Within DFT (r2SCAN), the Hf-Au-Al compound HfAuAl (P6$_3$/mmc) is found to have a mass per unit volume of 12.49 g/cm3, an average nearest-neighbor distance ⟨d$_{NN}$⟩ of 2.702 Å, a cell length a of 4.420 Å, a length of lattice vector c of 6.324 Å and a shortest distance between gold and a neighbouring atom of 2.552 Å.

Within r2SCAN+D3(BJ), Ti$_3$SSe$_5$ (P3m1) is found to have a mass per unit volume of 4.930 g/cm3, an average nearest-neighbor distance ⟨d$_{NN}$⟩ of 2.515 Å, a cell length a of 3.509 Å, a length of lattice vector c of 18.02 Å and an average of the 6 shortest interatomic distances from the Ti site of 2.524 Å.

cadmium strontium arsenide (Cd$_2$SrAs$_2$) (P$\bar{3}$m1) was studied in DFT (r2SCAN), where its mass per unit volume equals 5.915 g/cm3, its average nearest-neighbor distance ⟨d$_{NN}$⟩ equals 2.825 Å, its cell length a equals 4.484 Å, its length of lattice vector c equals 7.452 Å and its average of the 11 shortest interatomic distances from the Cd site equals 3.326 Å. Experimentally, it has a = 4.46, c = 7.42 Å.

MgTiAuCu (F-43m) was studied in DFT (r2SCAN), where its mass per unit volume equals 8.749 g/cm3, its average nearest-neighbor distance ⟨d$_{NN}$⟩ equals 2.737 Å, its cell length a equals 6.321 Å and its average of the 8 shortest interatomic distances from the Cu site equals 2.737 Å.

CsNaMg2Bi2 (P4mm) was studied in DFT (r2SCAN), where its mass per unit volume equals 4.729 g/cm3, its average nearest-neighbor distance ⟨d$_{NN}$⟩ equals 3.188 Å, its cell length a equals 4.828 Å, its length of lattice vector c equals 9.377 Å and its average of the 4 shortest interatomic distances from the Bi site equals 2.986 Å.

Within DFT (r2SCAN), the Ti-Ru compound TiRu$_4$ (I4/m) is found to have a mass per unit volume of 10.72 g/cm3, an average nearest-neighbor distance ⟨d$_{NN}$⟩ of 2.614 Å, a cell length a of 6.073 Å, a length of lattice vector c of 3.799 Å and an average of the 12 shortest interatomic distances from the Ru site of 2.702 Å.

Within DFT (r2SCAN), the Ir-Pd-Cd compound Ir$_2$PdCd$_3$ (Cmmm) is found to have a mass per unit volume of 13.83 g/cm3, an average nearest-neighbor distance ⟨d$_{NN}$⟩ of 2.780 Å, a cell length a of 4.524 Å, a b lattice parameter of 13.56 Å, a length of lattice vector c of 3.241 Å and an average of the 8 shortest interatomic distances from the Cd site of 2.782 Å.

Within DFT (r2SCAN), Ga$_5$P$_2$AsSb$_2$ (I$\bar{4}$m2) is found to have a mass per unit volume of 5.049 g/cm3, an average nearest-neighbor distance ⟨d$_{NN}$⟩ of 2.476 Å, a cell length a of 4.081 Å, a length of lattice vector c of 28.78 Å and an average of the 4 shortest interatomic distances from the Ga site of 2.500 Å.

the Nb-W compound NbW$_6$ (R$\bar{3}$m) was studied in DFT (r2SCAN), where its mass per unit volume equals 17.57 g/cm3, its average nearest-neighbor distance ⟨d$_{NN}$⟩ equals 2.737 Å, its cell length a equals 4.502 Å, its length of lattice vector c equals 19.32 Å and its average of the 8 shortest interatomic distances from the Nb site equals 2.767 Å.

Within hybrid DFT (HSE06), indium gallium aluminum antimonide (InGa$_2$AlSb$_4$) (P3m1) is found to have a mass per unit volume of 5.227 g/cm3, an average nearest-neighbor distance ⟨d$_{NN}$⟩ of 2.685 Å, a cell length a of 4.403 Å, a length of lattice vector c of 14.54 Å and an average of the 4 shortest interatomic distances from the Sb site of 2.707 Å.

Within DFT (PBEsol), lead chloride (Fm$\bar{3}$m) is found to have a mass per unit volume of 5.568 g/cm3, an average nearest-neighbor distance ⟨d$_{NN}$⟩ of 2.998 Å, a cell length a of 6.923 Å and an average nearest-neighbor distance around Pb (CN = 8) of 2.998 Å. As measured, PbCl2 (Pnma) has a density of 5.8053 g/cm³ (288 K).

the Ta-Pd-Zn compound Ta$_3$PdZn$_2$ (P4/mmm) was studied in DFT (r2SCAN), where its mass per unit volume equals 13.64 g/cm3, its average nearest-neighbor distance ⟨d$_{NN}$⟩ equals 2.799 Å, its cell length a equals 2.826 Å, its length of lattice vector c equals 11.89 Å and its average of the 12 shortest interatomic distances from the Pd site equals 2.842 Å.

tantalum molybdenum boride (Ta$_2$MoB$_4$) (Immm) was studied in DFT (r2SCAN), where its mass per unit volume equals 11.75 g/cm3, its average nearest-neighbor distance ⟨d$_{NN}$⟩ equals 2.045 Å, its cell length a equals 3.112 Å, its b lattice parameter equals 3.271 Å, its length of lattice vector c equals 13.91 Å and its average of the 12 shortest interatomic distances from the Mo site equals 2.440 Å.

AgHfPd (P4/nmm) was studied in DFT (r2SCAN), where its mass per unit volume equals 12.17 g/cm3, its average nearest-neighbor distance ⟨d$_{NN}$⟩ equals 2.769 Å, its cell length a equals 3.354 Å, its length of lattice vector c equals 9.528 Å and its average of the 14 shortest interatomic distances from the Ag site equals 3.017 Å.

Within DFT (r2SCAN), Al2CTe (P-4m2) is found to have a mass per unit volume of 4.281 g/cm3, an average nearest-neighbor distance ⟨d$_{NN}$⟩ of 2.187 Å, a cell length a of 3.641 Å, a length of lattice vector c of 5.664 Å and an average of the 4 shortest interatomic distances from the Te site of 2.653 Å.

Al$_3$Ga$_5$N$_7$Sb (P3m1) was studied in DFT (r2SCAN), where its mass per unit volume equals 5.154 g/cm3, its average nearest-neighbor distance ⟨d$_{NN}$⟩ equals 1.965 Å, its cell length a equals 3.151 Å, its length of lattice vector c equals 24.34 Å and its average of the 4 shortest interatomic distances from the Sb site equals 3.038 Å.